{"formula": "BaCaSr2Zn2Bi4", "sg": "Cm", "case": "-1.5% biaxial strain in the (001) plane", "xc": "PET-OMat-S (machine-learned potential)", "mean atomic volume [A^3/atom]": 34}
{"formula": "TaW3Te8", "sg": "P-6m2, No. 187", "xc": "rev-vdW-DF2", "mean atomic volume [A^3/atom]": 26}
{"formula": "Ba2Cu4Sn3Bi", "sg": "P-4m2, No. 115", "case": "+1% biaxial strain in the (100) plane", "xc": "DFT-r2SCAN", "mean atomic volume [A^3/atom]": 24}
{"formula": "Fe3Sn", "sg": "P63/mmc, No. 194", "case": "-0.5% biaxial strain in the (10-10) plane", "xc": "DFT-PBEsol", "mean atomic volume [A^3/atom]": 13, "measured": "unstrained Fe3Sn (P63/mmc): volume 13.98 Å³/atom (diffraction)"}
{"formula": "Sc2BiSbSe6", "sg": "Cm", "xc": "r2SCAN+D3(BJ)", "mean atomic volume [A^3/atom]": 26}
{"formula": "copper", "sg": "Fm-3m, No. 225", "xc": "CHGNet 0.3.0 (machine-learned potential)", "mean atomic volume [A^3/atom]": 12, "measured": "volume 11.60 Å³/atom (diffraction)"}
{"formula": "Ni5Sn", "sg": "Cmmm, No. 65", "case": "+3% biaxial strain in the (001) plane", "xc": "DFT-PBEsol", "mean atomic volume [A^3/atom]": 12}
{"formula": "ZrVCu2Ga4", "sg": "P4mm, No. 99", "case": "-3% uniaxial strain along [100]", "xc": "DFT-r2SCAN", "mean atomic volume [A^3/atom]": 15}